Calculated properties

Crystal; Space group; Method; Cell volume per atom [Å3/atom]; experimental value
TiSi2O6; C2; r²SCAN+U; 14.3; -
ScTiN2; R-3m; DFT-r2SCAN; 10.3; -
Li8Cd4InSn2SbTe16; Pm; r²SCAN+rVV10; 32.6; -
perovskite CdO₃Ti; No. 62; r²SCAN+U; 11.0; CdO3Ti (Pna21): volume 11.03 Å³/atom (diffraction)
AgHgPd₄Y; No. 65; DFT-r2SCAN; 17.3; -
MoSiTa₂; No. 86; DFT-r2SCAN; 16.3; -
BiGeTe₂; No. 164; r²SCAN+rVV10; 33.1; -
FeSiW; No. 216; DFT-r2SCAN; 13.9; -
BaGa₄K₂Si₈Te₂₄; No. 16; r²SCAN+rVV10; 35.4; -
Sm2MgGe2; Cmmm; DFT-r2SCAN; 23.6; -
As₈Bi₂₂PbSe₂₄Tc; No. 1; r²SCAN+rVV10; 29.5; -
AgKO₄SiZn; No. 7; DFT-HSE06; 13.8; -
Sb₄Te; No. 166; r²SCAN+D4; 31.1; -
PrCoB4; I4/mmm; DFT-r2SCAN; 10.7; -
GdMg7Hg24SbTe31; R3m; r²SCAN+rVV10; 34.2; -
PdRuW; No. 166; DFT-PBEsol; 14.5; -